- KLaH2 (space group #164): PW91 (remark: doubtful) density of states within about 0.2 eV of the Fermi level 0.284 states/eV per atom
- Ba2VO4 (space group #14): r²SCAN net magnetic moment 0.14 μB per atom
- BaYAgCuO5 (space group #99): GGA-PBE volume 14.0 Å³ per atom
- sodium bromide (NaBr) (space group #225), at the lattice parameters of NaCl: GGA-PBEsol mean distance to the nearest neighbour 2.797 Å, mean distance from the Br site to its 6 nearest neighbours 2.797 Å
- NbSnS2Se2 (space group #8), [010]–[100] shear strain: +1.8%: r2SCAN+rVV10 calculated band gap 0.00 eV
- La2ZnTi3O10 (space group #119): SevenNet-l3i5 (machine-learned potential) volume 12.7 Å³ per atom
- V2O3 (space group R-3m), at 4 GPa: PET-OMAD-S (machine-learned potential) volume 16.4 Å³ per atom [experimental value: V2O3 (R-3c) at ambient pressure: volume 9.91 Å³/atom (diffraction)]
- LaRu2BiO6 (space group #155): PET-OMat-S (machine-learned potential) (remark: without LO-TO splitting) highest zone-center phonon frequency 545 cm⁻¹